* ordered PbSe$_{0.75}$Te$_{0.25}$ (space group C2/m), +1.5% biaxial strain in the (100) plane: PBEsol0 computed smallest direct gap 1.338 eV
* KBiTi2O6 (space group P4/mmm), at 10 GPa: GW (G0W0@PBEsol) computed smallest direct gap 3.883 eV; vs expt.: K0.5Bi0.5TiO3 (alloy, P4mm) at ambient pressure: optical gap = 3.01 eV (ceramic, direct-gap Tauc plot, UV-visible Tauc plot)
* KLaHf2O6 (space group P4/mmm): PBEsol computed smallest direct gap 3.596 eV
* AlScTa2O8 (space group I-4): PBE computed smallest direct gap 3.590 eV
* Zr$_2$SrBaO$_6$ (space group Amm2): GW (G0W0@PBE) computed smallest direct gap 5.071 eV
* Hf2 S2 Se1 Te1, two-dimensional structure, biaxially strained in plane by +1.5%: rSCAN computed smallest direct gap 1.182 eV
* Al$_7$Te$_{10}$ (space group R32), -0.5% biaxial strain in the (10-10) plane: LDA computed smallest direct gap 1.349 eV
* cubic CsSnBr3 (space group Pm-3m): HSE06@PBE computed smallest direct gap 0.785 eV
* Cs4InNbBr12 (space group R-3m): PBEsol computed smallest direct gap 0.492 eV
* alpha-cristobalite SiO2 (space group P41212): PBE computed smallest direct gap 6.110 eV; vs expt.: SiO2 (P42/mnm): optical gap = 8.75 eV (single crystal, 290 K, optical absorption threshold)
* beta-NaS, +1% uniaxial strain along [0001]: r2SCAN computed smallest direct gap 1.510 eV
* TlCl (space group Cmcm), +0.5% biaxial strain in the (100) plane: HSE06@PBE computed smallest direct gap 2.927 eV; vs expt.: unstrained TlCl (Pm-3m): smallest direct gap = 3.42 eV